Computed values

Cd2SSe (P-4m2), +2% uniaxial strain along [100], other dimensions held | PBEsol+D3 (remark: without LO-TO splitting) | maximum zone-center phonon frequency (no LO-TO splitting): 260 cm-1
ordered Ge₀.₅Sn₀.₅O₂ (P2₁/c), +1.6% (001) biaxial strain | HSE06@PBE | computed direct gap E_g,dir: 2.319 eV
LiMnNbO₄ (P4₃22) | SevenNet-l3i5 (machine-learned potential) | cell volume per atom: 12.1 Å³ per atom
SrNdV₂O₅ (P4/mmm) | GGA-PBEsol | maximum local spin moment: 2.970 Bohr magnetons
CoPtCu₂ (P2/m), fixed CoPtNi₂ cell | GGA-PBE | average nearest-neighbour interatomic distance: 2.579 angstrom | mean bond length between the Cu site and its 12 nearest neighbours: 2.591 angstrom
Li₂TaNbO₆ (R3), pressure: 2 GPa | GGA-PBEsol | lowest zone-center optical phonon frequency (negative if imaginary): 147.7 cm-1 | relative permittivity ε_r (electronic contribution, averaged over directions): 5.404 | isotropically averaged refractive index n(λ → ∞): 2.325 | birefringence Δn (n_e − n_o): 0.008
AgO4I (I-42m), +1% biaxial strain in the (001) plane | PBE+D3(BJ) | cell volume per atom: 16.3 Å³ per atom [experiment: unstrained AgO4I (I41/a): volume 14.51 Å³/atom (diffraction)]
LuTiAl2O6 (P4/mmm) | MACE-MPA-0 (machine-learned potential) | formation energy per atom: -2.84 eV/atom
rutile hafnium(IV) oxide | revPBE | computed E_g: 3.99 eV [experiment: HfO2 (phase not stated): band gap 5.9 eV]
NaLi₂Sc₃N₃Cl₃ (Cm), +1.2% (010) biaxial strain | GGA-PBEsol (remark: doubtful) | hole effective mass m_h* harmonically averaged over directions: 4.256 m0
HAlO₂, 2D sheet, uniaxial strain ε_yy = +1.2%, y in-plane and ⊥ shortest lattice vector | HSEsol (remark: doubtful: the run may have ended in a false, metastable or unconverged electronic or spin state) | CBM depth below vacuum: 1.17 eV
Fe₆NbPb₄O₁₆ (C2) | r2SCAN meta-GGA | net magnetic moment μ: 0.00 μ_B/atom
paraelectric lithium metaniobate, +1.5% (0001) biaxial strain | GGA-PBEsol | ε_⊥ (normal to the (0001) plane): -1.069 %
CoFeCr₄S₈ (F4̄3m) | GGA-PBEsol (remark: not the ground state; doubtful) | near-Fermi-level density of states (DOS, window half-width ≈ 0.4 eV): 0.609 states/eV per atom | degree of spin polarisation around E_F: 4.75 % | maximum local spin moment: 2.631 Bohr magnetons
cubic sodium wolframate, +2.4% (001) biaxial strain | GGA-PBEsol | hole effective mass m_h* harmonically averaged over directions: 4.088 m0 | strain energy per atom: 5.255 meV per atom | avg. in-plane stress (+ = tension): 2.398 GPa
Li₄SrSe₂Br₂ (P4/mmm), uniaxially strained by -0.75% along [110] | GGA-PBE | avg. transverse strain ε_T: 0.185 %
Sc₂Se₂Te, 2D sheet, biaxial in-plane strain ε = +3.6% | r2SCAN meta-GGA | hole effective mass m_h* harmonically averaged over directions: 0.227 m0 | strain energy per atom: 22.91 meV per atom | average in-plane stress (tensile positive): 3.458 N/m
Ba₂SbTaO₆ (P4/mmm) | DFT-LDA (remark: doubtful: it includes the strain energy of another functional's geometry) | formation energy per atom: -2.77 eV/atom
diamond (carbon), +3% (001) biaxial strain, out-of-plane dimension fixed | DFT-LDA | computed direct gap E_g,dir: 4.959 eV [experiment: unstrained C (diamond, Fd-3m): smallest direct gap 7.4 eV (single crystal, 300 K, type IIa, optical)]
Al₃As₂Sb (P3m1), -0.5% (0001) biaxial strain | PBE0@PBE | computed direct gap E_g,dir: 1.763 eV
cubic barium metastannate (Pm3̄m) | HSE06@PBE | computed direct gap E_g,dir: 2.439 eV [experiment: smallest direct gap 3.5 eV (cubic perovskite, approximate)]
CdZn₃S₂Te₂ (Cmm2), uniaxially strained by +0.5% along [001] | r2SCAN meta-GGA | hole effective mass m_h* harmonically averaged over directions: 0.289 m0 | strain energy per atom: 0.029 meV per atom | longitudinal stress in uniaxial tension (+) or compression (−): 0.201 GPa
LaBiAl₂O₆ (I4̄2m), uniaxially strained by -1.5% along [001] | r2SCAN meta-GGA | unit-cell parameter a: 5.351 angstrom | cell length c: 7.502 angstrom | ρ: 7.698 g/cm^3 | average nearest-neighbour interatomic distance: 2.011 angstrom | d_min(La–first shell): 2.504 angstrom | longest La–neighbour distance in the first coordination sphere: 2.840 angstrom
SnCaHf2O6 (Amm2), on the lattice of SnSrHf2O6 | HSE06@PBE | computed E_g: 4.35 eV